First-principles data

Ba3ZrHf2O9 (space group P-3m1); SevenNet-0+D3(BJ) (machine-learned potential); elastic stiffness c44: 104.7 GPa
tetragonal Sr2SnMnO6 (space group P4/mmm); PET-OMat-S (machine-learned potential) (remark: not the ground state); elastic stiffness c44: 83.66 GPa
cubic antiperovskite Ca3NBi; DFT (PBEsol); elastic stiffness c44: 51.31 GPa; ν (Hill average): 0.165; longitudinal wave speed cL in a polycrystal: 5.039 km/s; isotropic aggregate VS: 3.191 km/s; Debye temperature ΘD from the average sound velocity: 368.5 K
trigonal Al4TeSe2S (space group P3m1); PET-OMat-S+D3(BJ) (machine-learned potential); elastic stiffness c44: 8.48 GPa; ν (Hill average): 0.247
Ge5S2Se3 (space group R-3m); PET-OMat-S (machine-learned potential); elastic stiffness c44: 50.59 GPa
IrCu2Al3 (space group P4/mmm); PET-OMat-S (machine-learned potential); elastic stiffness c44: 93.02 GPa; ν (Hill average): 0.400
tetragonal Ga2AlSb3 (space group I-4m2); PET-OMAD-S+D3(BJ) (machine-learned potential); elastic stiffness c44: 36.57 GPa; ν (Hill average): 0.284; empirical Vickers hardness estimate: 4.114 GPa; longitudinal wave speed cL in a polycrystal: 4.129 km/s; isotropic aggregate VS: 2.266 km/s; Debye temperature ΘD from the average sound velocity: 248.5 K
rhombohedral K2Ba3Sr3 (space group R3m); SevenNet-0 (machine-learned potential); elastic stiffness c44: 4.66 GPa
trigonal InAlBi2 (space group P3m1), at the lattice parameters of InAlSb2; PET-OMAD-S (machine-learned potential); elastic stiffness c44: 12.60 GPa; ν (Hill average): 0.391; longitudinal wave speed cL in a polycrystal: 3.177 km/s; isotropic aggregate VS: 1.343 km/s; Debye temperature ΘD from the average sound velocity: 142.9 K
rhombohedral Sc3AlO6 (space group R-3); MACE-MPA-0 (machine-learned potential); elastic stiffness c44: 91.14 GPa; ν (Hill average): 0.291; longitudinal wave speed cL in a polycrystal: 8.744 km/s; isotropic aggregate VS: 4.749 km/s; Debye temperature ΘD from the average sound velocity: 706.9 K
hexagonal Ti2GaB (space group P6_3/mmc); PET-OMAD-S (machine-learned potential); elastic stiffness c44: 83.29 GPa
cubic Sb (antimony) (space group Pm-3m); DFT (PBE); elastic stiffness c44: 10.63 GPa
tetragonal Sr2AsVO6 (space group P4/mmm); MACE-MPA-0 (machine-learned potential); elastic stiffness c44: 91.90 GPa; ν (Hill average): 0.271; longitudinal wave speed cL in a polycrystal: 6.724 km/s; isotropic aggregate VS: 3.766 km/s; Debye temperature ΘD from the average sound velocity: 542.4 K
trigonal CuAlTe2 (copper aluminum ditelluride) (space group P3m1); PET-MAD-S 1.6+D3(BJ) (machine-learned potential); elastic stiffness c44: 15.73 GPa; ν (Hill average): 0.324; longitudinal wave speed cL in a polycrystal: 3.909 km/s; isotropic aggregate VS: 1.995 km/s; Debye temperature ΘD from the average sound velocity: 221.6 K; vs experiment: CuAlTe2 (chalcopyrite, I-42d): Debye temperature = 303 K
hexagonal SiGe (space group P-6m2); MACE-MPA-0 (machine-learned potential); elastic stiffness c44: 40.84 GPa; ν (Hill average): 0.248; empirical Vickers hardness estimate: 7.227 GPa; longitudinal wave speed cL in a polycrystal: 6.118 km/s; isotropic aggregate VS: 3.542 km/s; Debye temperature ΘD from the average sound velocity: 418.2 K
trigonal Hg2ZnSTe2 (space group P3m1); Stillinger-Weber (force field); elastic stiffness c44: 16.89 GPa; ν (Hill average): 0.372; longitudinal wave speed cL in a polycrystal: 3.125 km/s; isotropic aggregate VS: 1.411 km/s; Debye temperature ΘD from the average sound velocity: 155.8 K
CdHgSTe (space group P3m1); PET-OMat-S (machine-learned potential); elastic stiffness c44: 6.37 GPa; ν (Hill average): 0.403; longitudinal wave speed cL in a polycrystal: 2.834 km/s; isotropic aggregate VS: 1.141 km/s; Debye temperature ΘD from the average sound velocity: 121.8 K
rock salt lanthanum monotelluride (space group Fm-3m); DFT (PBEsol); elastic stiffness c44: 7.72 GPa
SnSi4CGe4 (space group R3m); PET-MAD-S 1.6 (machine-learned potential); elastic stiffness c44: 42.41 GPa; ν (Hill average): 0.280; empirical Vickers hardness estimate: 6.312 GPa; longitudinal wave speed cL in a polycrystal: 5.608 km/s; isotropic aggregate VS: 3.101 km/s; Debye temperature ΘD from the average sound velocity: 376.6 K
rhombohedral Hf3PtS8 (space group R-3m); PET-MAD-S 1.6 (machine-learned potential); elastic stiffness c44: 20.09 GPa; ν (Hill average): 0.255; longitudinal wave speed cL in a polycrystal: 3.675 km/s; isotropic aggregate VS: 2.108 km/s; Debye temperature ΘD from the average sound velocity: 247.7 K
rhombohedral NiWF6 (space group R-3); PET-OMat-S (machine-learned potential); elastic stiffness c44: 32.58 GPa; ν (Hill average): 0.165; longitudinal wave speed cL in a polycrystal: 3.132 km/s; isotropic aggregate VS: 1.983 km/s; Debye temperature ΘD from the average sound velocity: 267.8 K
cubic Li (lithium) (space group Im-3m); DFT (PBE); elastic stiffness c44: 11.07 GPa; ν (Hill average): 0.360; vs experiment: C44 = 8.82 GPa (single crystal, 300 K), Poisson's ratio = 0.36 (bcc, polycrystal, derived from measured elastic moduli)
rhombohedral Ag3BiSe3 (space group R3c); PET-OMat-S+D3(BJ) (machine-learned potential); elastic stiffness c44: 17.09 GPa
SnSiC2 (space group P3m1); MACE-MPA-0 (machine-learned potential); elastic stiffness c44: 67.94 GPa; ν (Hill average): 0.279; empirical Vickers hardness estimate: 12.10 GPa; longitudinal wave speed cL in a polycrystal: 7.069 km/s; isotropic aggregate VS: 3.914 km/s; Debye temperature ΘD from the average sound velocity: 544.4 K